Computed values

Within GW (G₀W₀@PBE), SiAsS3 in C2/m is found to have a calculated direct band gap of 2.517 eV and a median optical transition energy of 5.072 eV.
Within DSH, BaAuAlF6 in P312 (at 1.5 GPa) is found to have a calculated direct band gap of 6.449 eV.
LiH3O2 in C2/m was studied in r²SCAN+D3(BJ), where its calculated direct band gap equals 5.856 eV.
Ag2GeTe3 in Cmc21 was studied in HSE06 hybrid DFT, where its calculated direct band gap equals 0.660 eV.
Within HSEsol, ordered Ba0.5Sr0.5TiO3 in P4mm (+1.6% biaxial strain in the (001) plane) is found to have a calculated direct band gap of 3.368 eV. In experiments on Ba0.5Sr0.5TiO3 (alloy, Pm-3m), the smallest direct gap is 3.96 eV (film, optical transmittance).
Within mTASK, SrTa2V2O11 in Cm is found to have a calculated direct band gap of 3.842 eV.
Ga3AlN3P in R3m was studied in HSE06 hybrid DFT, where its calculated direct band gap equals 0.929 eV.
Within DFT-LDA, KAu2P (potassium gold phosphide) in I-42d (+1.5% biaxial strain in the (001) plane) is found to have a calculated direct band gap of 0.973 eV.
Within DSH, xenon in Fm-3m (at 8 GPa) is found to have a calculated direct band gap of 9.327 eV. Experiment gives Xe (solid, Fm-3m) at ambient pressure a band gap of 9.3 eV (55 K).
Within MS2, ordered MgS0.2Se0.8 in Immm is found to have a calculated direct band gap of 2.309 eV.
C12H4Br4O2 in P21/c (at 6 GPa) was studied in r2SCAN meta-GGA, where its calculated direct band gap equals 0.928 eV.
Within PBEsol+D3(BJ), AuAlO2 (gold aluminum oxide) in Pna21 (on the lattice of AgAlO2) is found to have a calculated direct band gap of 1.183 eV.